SnPtS₄ (P2/m) | PBE+D3(BJ) | a 5.299 Å | lattice constant b 3.632 Å | c-axis lattice parameter 6.257 Å | theoretical density 6.096 g/cm3 | avg. NN distance rNN 2.430 Å | interaxial angle β in the conventional cell 90.78 degrees
WMoCuAl₅ (P4/mmm), neutral Cu on the W site, calculated in a cell of 32 atoms | PBEsol | mean density of states in a window of roughly ±0.4 eV centred on EF 0.229 states/eV per atom
VGe2Sb (R3m), (11-20) surface, 5.5 Å film | PBE (remark: doubtful: it includes the strain energy of another functional's geometry) | surface energy σ 0.5 J m⁻²
Zr₂HfSiO₈ (Cmmm), neutral Zr on the Hf site, calculated in a cell of 48 atoms | PBE0@PBE | calculated width of the largest electronic gap close to EF 5.132 eV | calculated occupied-unoccupied gap 5.132 eV
YSc2N3 (Cmcm), (001) surface, 4.7 Å film | r2SCAN | surface energy σ 1.1 J m⁻²
Cd₂SeTe (R3m), Au-for-Cd substitution (next to 3 Se and 1 Te), 1-in-14 replacement | PBEsol | a 4.408 Å | c-axis lattice parameter 21.75 Å | relative change in volume per atom -1.139 %
GeO2, (101) film, about 7 Å thick | LAK | electron affinity χ 6.0 eV
Pt₂In₃Al (010) (Cmmm), film thickness 18.8 Å | PBEsol | calculated VBM–CBM gap 0.0 eV
Pb₂SSe (100) (P4/nmm), film thickness 8.5 Å | WC (remark: doubtful: it includes the strain energy of another functional's geometry) | surface energy σ 0.3 J m⁻²
ZrSSe, two-dimensional crystal | HSE06@PBE | calculated VBM–CBM gap 1.6 eV
Ga₅P₂As₂Sb (010) (Cm), film thickness 6.0 Å | LDA | calculated Eg^dir 0.639 eV
B2 MgSc (110) (Pm3̄m), film thickness 15.1 Å | PBEsol | surface energy σ 1.2 J m⁻²
TiMo₃C₂N₂ (112̄0) (P3̄m1), film thickness 7.1 Å | r2SCAN | work function 3.9 eV
WMoS2Te2 (Pm) | optB88-vdW | mean density of states in a window of roughly ±0.4 eV centred on EF 0.304 states/eV per atom
In₃P₂As (I4̄m2) | AM05 | calculated VBM–CBM gap 0.2 eV
Th4CdCu (I422) | SevenNet-0 (machine-learned potential) | volume 28 Å³ per atom
InAl₂As₃ (112̄0) (P3m1), film thickness 8.2 Å | GLLB-SC | calculated Eg^dir 2.517 eV
PdNiGeSi (Pmn2₁) | r2SCAN (remark: doubtful: it includes the strain energy of another functional's geometry) | E_form -0.4 eV per atom
Cd₂Hg₃ZnTe₆ (010) (Cm), film thickness 6.7 Å | WC | calculated VBM–CBM gap 1.8 eV
GaPO4 (I-4), (100) surface, 4.9 Å film | PBEsol | calculated Eg^dir 3.053 eV; vs lab value: bulk GaPO4 (P3121): band gap 7.1 eV
RhPd2 (P-3m1), (0001) surface, 6.7 Å film | r2SCAN | mean density of states in a window of roughly ±0.2 eV centred on EF 1.936 states/eV per atom
dhcp La (P63/mmc), (0001) surface, 6.1 Å film | AM05 | work function 2.3 eV; vs lab value: La (A3 (hexagonal), P63/mmc): work function 3.3 eV (thermionic emission)
TiVMnCo (110) (P4mm), film thickness 8.3 Å | PBE | magnetic moment per atom 0.0 Bohr magnetons per atom
TiP-type HfP (P63/mmc), neutral P-on-Hf antisite, 32-atom cell | r2SCAN+D3(BJ)-ATM+SOC | mean density of states in a window of roughly ±0.4 eV centred on EF 0.275 states/eV per atom